LDA (VWN) run on cubic MnPd2In (space group Fm-3m), at a pressure of 5 GPa finished: magnetic moment = 1.02 Bohr magnetons per atom
MACE-MPA-0 (machine-learned potential) run on Mo3Al5 (space group Fmm2) finished: V/N = 15.2 Å3/atom
PET-OMat-S (machine-learned potential) run on rhombohedral ScAsS3 (space group R3c) finished: lowest ω_opt(Γ) (< 0 if imaginary) = 70.57 1/cm
hybrid DFT (HSE06) run on hexagonal yttrium indate (space group P63cm) finished: calculated bandgap energy = 3.57 eV [expt.: band gap 3.8 eV (powder, diffuse reflectance edge)]
r²SCAN+D3(BJ)-ATM run on tetragonal KAgC2 (space group P4/mmm), biaxially strained by -1.5% in the (110) plane finished: calculated bandgap energy = 2.41 eV
rVV10 run on monoclinic ZrSn2S2Se4 (space group C2/m), at a pressure of 0.5 GPa finished: lowest ω_opt(Γ) (< 0 if imaginary) = 22.15 1/cm
HSE03 run on RbLi2ScAs2 (space group P-3m1), on the lattice of RbLi2ScSb2 finished: calculated minimum direct band gap = 1.360 eV
DFT (PBEsol) run on rhombohedral K4CdAs2 (space group R-3m) finished: ΔHf = -0.39 eV atom⁻¹